Computed values

LDA gives Ca2ZrPdO6 (Fm-3m, no. 225) a calculated bandgap energy of 1.64 eV. GW (G0W0 from r²SCAN) gives KVBr6 (F-43m, no. 216) a calculated bandgap energy of 1.88 eV. HSE06 gives Ga3AlP2As2 (Fmm2, no. 42) (biaxially strained by +0.5% in the (100) plane) a calculated bandgap energy of 1.90 eV. PBEsol predicts that LaRuN2 (P3121) (on the lattice of LaFeN2) has a calculated bandgap energy of 0.00 eV. GW (G0W0 from r²SCAN) predicts that Ge2SiN4 (I-42d, no. 122) (+1% [001] uniaxial strain) has a calculated bandgap energy of 4.55 eV. rev-vdW-DF2 gives Sb3AsSe3 (R-3m, no. 166) (at the lattice parameters of Sb3AsTe3) a calculated bandgap energy of 0.00 eV. HSE06 gives BaSCl (C2/m, no. 12) a calculated bandgap energy of 3.20 eV. evGW0@PBEsol gives Na3TaF8 (C2/c) (at 4 GPa) a calculated bandgap energy of 10.15 eV. M06-SX gives SnHfWS6 (P3m1) a calculated bandgap energy of 0.00 eV. PBEsol+DMFT predicts that NiAu4 (Immm, no. 71) (at the lattice parameters of PdAu4) has a calculated bandgap energy of 0.00 eV. HISS predicts that Ti4AlC2O (P-6m2, no. 187) (at the lattice parameters of Ti4GaC2O) has a calculated bandgap energy of 0.00 eV. PBEsol gives ScCa2TaO6 (Fm-3m, no. 225) (at the lattice parameters of ScPb2TaO6) a calculated bandgap energy of 3.05 eV. N12 predicts that Co3CuNi2 (P3m1, no. 156) has a calculated bandgap energy of 0.00 eV. r²SCAN gives NaHgSe (C2/m, no. 12) a calculated bandgap energy of 1.65 eV. DD-PBE0 gives CSe2 (Cmce) (at 0.5 GPa) a calculated bandgap energy of 3.04 eV. MGGAC predicts that In2GaBNP3 (P1, no. 1) (biaxially strained by -2% in the (010) plane) has a calculated bandgap energy of 0.59 eV. HSE06 predicts that MnHfF6 (Fm-3m) (spins up-up-down-down) has a calculated bandgap energy of 6.12 eV. MS0 gives RuNiCu9Al (P3m1) a calculated bandgap energy of 0.00 eV. HSE06+D3 gives C10H2F4O2Te (P-1, no. 2) a calculated bandgap energy of 3.66 eV. HSE06 gives ZnN2 (C2/m, no. 12) (at the lattice parameters of HgN2) a calculated bandgap energy of 0.61 eV. HSE06@PBE predicts that rock-salt NaF (Fm-3m, no. 225) (biaxially strained by -0.8% in the (001) plane) has a calculated bandgap energy of 8.58 eV. Experiment gives unstrained NaF (Fm-3m) a band gap of 11.5 eV (approximate). PBEsol+DMFT gives Nb2BiO6 (C2/m) a calculated bandgap energy of 0.00 eV. HSE06 predicts that HfTaNb2Ni4Si8 (I4mm, no. 107) ((110)-layered antiferromagnetic order) has a calculated bandgap energy of 0.00 eV. HSE06 gives delafossite YCuO2 (R-3m) (-2.4% biaxial strain in the (10-10) plane) a calculated bandgap energy of 3.77 eV. As measured, unstrained YCuO2 (phase not stated) has an optical gap of 3.5 eV. r²SCAN predicts that FeCo3Ni3 (P63/m, no. 176) (biaxially strained by -1.2% in the (0001) plane) has a calculated bandgap energy of 0.00 eV. HSE06 predicts that Be3HgTe4 (P-43m) has a calculated bandgap energy of 1.70 eV. LDA gives Al5N2P2As (I-4m2, no. 119) a calculated bandgap energy of 0.00 eV. SOGGA gives NbAs2 (C2/m, no. 12) a calculated bandgap energy of 0.00 eV. In experiments on it, the band gap is 0 eV (a metal, no gap). MS2 gives Sc3CrN (Pm-3m, no. 221) (remark: not the ground state) a calculated bandgap energy of 0.00 eV. revTPSS predicts that InAl3As2Sb2 (P3m1, no. 156) has a calculated bandgap energy of 0.00 eV. HSE06 predicts that Pt3O8 (R-3, no. 148) has a calculated bandgap energy of 0.00 eV. HSE06 predicts that InGaAl5Sb7 (R3m, no. 160) has a calculated bandgap energy of 0.97 eV.